crystal	space group	system	theory	remark	cell volume per atom [Å3/atom]	experiment
Sc₆O	P3̄1m	-2.4% biaxial strain in the (0001) plane	DFT (r2SCAN)	-	20	-
Pb₂CoWO₆	C2/m	-	DFT (r2SCAN)	-	13	-
Rb₂LiI₃Br₆	C2/m	-	PBEsol+D3(BJ)	doubtful: it relaxed to a cell whose proportions differ from the given one's by over 8%	33	-
CuInSeS	Cc	P1 order with 67% unlike pairs	PET-OMat-S (machine-learned potential)	-	23	-
C5H3Cl2HgI2N	C2/c	-	MACE-MPA-0+D3(BJ) (machine-learned potential)	-	20	volume = 19.44 Å³/atom (110 K, diffraction)
SrAg₄Zn	P6̄m2	+1% biaxial strain in the (0001) plane	r2SCAN+SOC	-	21	-
Mg2RuCu	P4/mmm	+1% biaxial strain in the (110) plane	HISS	-	15	-
Nb2Mn3Rh	P63/mmc	-	hybrid DFT (HSE06)	-	13	-
SnTe	Pm-3m	at 2 GPa	HSEsol	-	26	SnTe (Fm-3m) at ambient pressure: volume = 31.55 Å³/atom (diffraction)
Ba₂Hf₂ZrO₈	C2/m	-	MACE-MPA-0 (machine-learned potential)	-	17	-
TaNiPt	C2/m	at 1.5 GPa	CHGNet 0.3.0 (machine-learned potential)	-	15	-
ScSiGe	Cmcm	-	PET-MAD-S 1.6 (machine-learned potential)	-	18	-